{"formula": "AgAuF6", "sg": "P42/mcm", "xc": "r²SCAN+rVV10", "volume [Å³/atom]": 13}
{"formula": "CaFe2O4", "sg": "R3m", "xc": "r²SCAN+U", "largest atomic moment [μB]": 3.92, "magnetisation [T]": 0.69, "lead of parallel spins over the best other order [meV per magnetic atom]": -97, "expt.": "CaFe2O4 (Pnma): ordered moment 4 μB (for Fe, 4.2 K)"}
{"formula": "TaRe", "sg": "Pm-3m", "xc": "r²SCAN", "density [g/cm³]": 18.84, "cohesive energy [eV/atom]": 8.26, "states at Fermi level [per eV per atom]": 0.20}
{"formula": "barium tetraborate (BaB4O7)", "sg": "C2", "xc": "r²SCAN", "density [g/cm³]": 4.54, "energy above competing phases [meV/atom]": 6, "cohesive energy [eV/atom]": 6.69, "expt.": "BaB4O7 (monoclinic, P21/c): density 3.57 g/cm³ (single crystal)"}
{"formula": "monoclinic ReO2", "sg": "P21/c", "xc": "r²SCAN", "volume [Å³/atom]": 11, "expt.": "ReO2 (Pbcn): volume 10.41 Å³/atom (diffraction)"}
{"formula": "BaLaNbVO6", "sg": "Pccm", "xc": "r²SCAN", "density [g/cm³]": 6.57, "cohesive energy [eV/atom]": 6.61}
{"formula": "MnAu2", "sg": "Cmmm", "xc": "GGA-PBE", "density [g/cm³]": 13.92, "energy above competing phases [meV/atom]": 109, "cohesive energy [eV/atom]": 3.32, "states at Fermi level [per eV per atom]": 0.50, "expt.": "MnAu2 (body-centred tetragonal, I4/mmm): density 15.33 g/cm³ (powder, Debye-Scherrer X-ray diffraction)"}
{"formula": "Pd3Se2S4", "sg": "P21/c", "xc": "r²SCAN", "formation energy [eV/atom]": -0.3}
{"formula": "HfTi4MnSb2", "sg": "I4/mcm", "xc": "r²SCAN", "remark": "the magnetic order is undecided", "magnetic moment [μB/atom]": 0.1}
{"formula": "Ni2SnGe", "sg": "Pmmn", "xc": "r²SCAN", "magnetic moment [μB/atom]": 0.0}
{"formula": "Ti3B2", "sg": "P4/mbm", "xc": "r²SCAN", "bulk modulus [GPa]": 179}
{"formula": "K2HgS2", "sg": "Pbcm", "xc": "r²SCAN", "volume [Å³/atom]": 31}
{"formula": "LiGaSi2O6", "sg": "C2", "xc": "r²SCAN", "formation energy [eV/atom]": -2.7}
{"formula": "cubic CdO2", "sg": "Pa-3", "xc": "r²SCAN+rVV10", "bulk modulus [GPa]": 132}
{"formula": "YB12", "sg": "Fm-3m", "case": "compare: mixture", "xc": "RPBE against the same mixture", "energy in RPBE above the mixture of its competing phases [meV per atom]": -19}
{"formula": "Mn5B2P", "sg": "I4/mcm", "xc": "GGA-PBE", "volume [Å³/atom]": 10}
{"formula": "K2FeSbSe4", "sg": "C2/m", "xc": "r²SCAN+rVV10", "density [g/cm³]": 3.68, "energy above competing phases [meV/atom]": 86, "cohesive energy [eV/atom]": 3.32}
{"formula": "Na2TcI6", "sg": "R-3", "xc": "r²SCAN", "magnetisation μ0M in r2SCAN [T]": 0.00}
{"formula": "AuInSn", "sg": "F-43m", "xc": "r²SCAN", "density [g/cm³]": 9.77, "energy above competing phases [meV/atom]": 10, "cohesive energy [eV/atom]": 3.22, "states at Fermi level [per eV per atom]": 0.31}
{"formula": "Ag3CrO4F", "sg": "P-43m", "xc": "r²SCAN", "volume [Å³/atom]": 14}
{"formula": "Mg2Ru5Sn3", "sg": "R-3m", "xc": "r²SCAN", "formation energy [eV/atom]": -0.1}
{"formula": "K3TaSe5", "sg": "P63/m", "xc": "r²SCAN+rVV10", "formation energy [eV/atom]": -1.1}
{"formula": "ferroelectric LiTaO3", "sg": "R3c", "xc": "HSE", "magnetic moment [μB/atom]": 0.0}
{"formula": "Rb2HgPdF6", "sg": "P4/mbm", "xc": "r²SCAN", "density [g/cm³]": 5.80, "energy above competing phases [meV/atom]": 4, "cohesive energy [eV/atom]": 3.29}